Compound & Symmetry & Method & Result & observed \\
\hline
SrMg₆Al₂ & #123 & r2SCAN & density 2.177 g/cc; mean nearest-neighbour (NN) spacing 2.937 Å; unit cell dimension a 4.617 Å; c-axis lattice parameter 10.28 Å; average distance from the Sr site to its 16 nearest neighbors 3.631 Å & - \\
hcp indium metal & #194 & r2SCAN & density 7.191 g/cc; mean nearest-neighbour (NN) spacing 3.309 Å; unit cell dimension a 3.309 Å; c-axis lattice parameter 5.593 Å; average distance from the In site to its 12 nearest neighbors 3.348 Å & In (I4/mmm): density = 7.289 g/cm³ (293 K) \\
Nb4Au & C2/m & r2SCAN & density 10.62 g/cc; mean nearest-neighbour (NN) spacing 2.747 Å; unit cell dimension a 13.60 Å; length of lattice vector b 4.788 Å; c-axis lattice parameter 2.747 Å; lattice angle β of the conventional cell 96.21 ° & - \\
CdBe₄S₄Se & #119 & r2SCAN & density 3.506 g/cc; mean nearest-neighbour (NN) spacing 2.180 Å; unit cell dimension a 3.581 Å; c-axis lattice parameter 26.28 Å; average distance from the Be site to its 4 nearest neighbors 2.159 Å & - \\
CaRuO₃ (calcium ruthenium trioxide) & #63 & r2SCAN & density 5.645 g/cc; mean nearest-neighbour (NN) spacing 2.058 Å; unit cell dimension a 3.153 Å; length of lattice vector b 9.701 Å; c-axis lattice parameter 7.277 Å; average distance from Ru to its 6 nearest neighbors 1.999 Å & a = 3.115, b = 9.827, c = 7.296 Å (powder XRD, on the paper's own axes) \\
CaAl2Ga2O7 & P-1 & r2SCAN & density 3.688 g/cc; mean nearest-neighbour (NN) spacing 1.811 Å; unit cell dimension a 5.531 Å; length of lattice vector b 7.875 Å; c-axis lattice parameter 7.910 Å; average distance from Ga to its 4 nearest neighbors 1.845 Å & - \\
Li₂LaYSe₄ & #10 & r2SCAN & density 4.690 g/cc; mean nearest-neighbour (NN) spacing 2.875 Å; unit cell dimension a 6.945 Å; length of lattice vector b 4.180 Å; c-axis lattice parameter 7.253 Å; lattice angle β of the conventional cell 110.4 ° & - \\
LaNbO₄ (lanthanum orthoniobate) & #14 & r2SCAN & density 5.814 g/cc; mean nearest-neighbour (NN) spacing 2.028 Å; unit cell dimension a 5.784 Å; length of lattice vector b 5.248 Å; c-axis lattice parameter 5.752 Å; lattice angle β of the conventional cell 104.6 ° & LaNbO4 (monoclinic, C2/c): density = 5.906 g/cm³ (powder, X-ray density, XRD unit cell) \\
AgBSe₂ & #122 & r2SCAN & density 6.011 g/cc; mean nearest-neighbour (NN) spacing 2.230 Å; unit cell dimension a 5.783 Å; c-axis lattice parameter 9.140 Å; average distance from B to its 4 nearest neighbors 2.089 Å & - \\
La₂YGe & #123 & r2SCAN & density 6.538 g/cc; mean nearest-neighbour (NN) spacing 3.322 Å; unit cell dimension a 4.699 Å; c-axis lattice parameter 5.055 Å; average distance from the Ge site to its 12 nearest neighbors 3.408 Å & - \\
ordered In₀.₈₇₅Al₀.₁₂₅N & #156 & r2SCAN & density 6.550 g/cc; mean nearest-neighbour (NN) spacing 2.105 Å; unit cell dimension a 3.490 Å; c-axis lattice parameter 22.66 Å; average distance from the In site to its 4 nearest neighbors 2.150 Å & - \\
KAlO₂ (potassium metaaluminate) & #92 & r2SCAN & density 2.785 g/cc; mean nearest-neighbour (NN) spacing 1.995 Å; unit cell dimension a 5.504 Å; c-axis lattice parameter 7.721 Å; average distance from the K site to its 4 nearest neighbors 2.745 Å & - \\
Cs₂NaAsBrCl₅ & #107 & HSE06 & density 3.351 g/cc; mean nearest-neighbour (NN) spacing 2.793 Å; unit cell dimension a 7.516 Å; c-axis lattice parameter 10.89 Å; average distance from Br to its 2 nearest neighbors 2.804 Å; average distance from Cl to its 2 nearest neighbors 2.656 Å & - \\
Sr₂Y₂CuAgSe₆ & #38 & HSE06 & density 5.486 g/cc; mean nearest-neighbour (NN) spacing 2.688 Å; unit cell dimension a 10.66 Å; length of lattice vector b 4.135 Å; c-axis lattice parameter 13.71 Å; average distance from the Cu site to its 4 nearest neighbors 2.485 Å & - \\
AuIn₄AlTe₈ & #111 & r2SCAN & density 5.769 g/cc; mean nearest-neighbour (NN) spacing 2.724 Å; unit cell dimension a 6.272 Å; c-axis lattice parameter 12.47 Å; average distance from the Au site to its 4 nearest neighbors 2.750 Å & - \\
HgGaAsS & R3m & r2SCAN & density 6.485 g/cc; mean nearest-neighbour (NN) spacing 2.401 Å; unit cell dimension a 4.058 Å; c-axis lattice parameter 20.32 Å; average distance from the Hg site to its 4 nearest neighbors 2.601 Å & - \\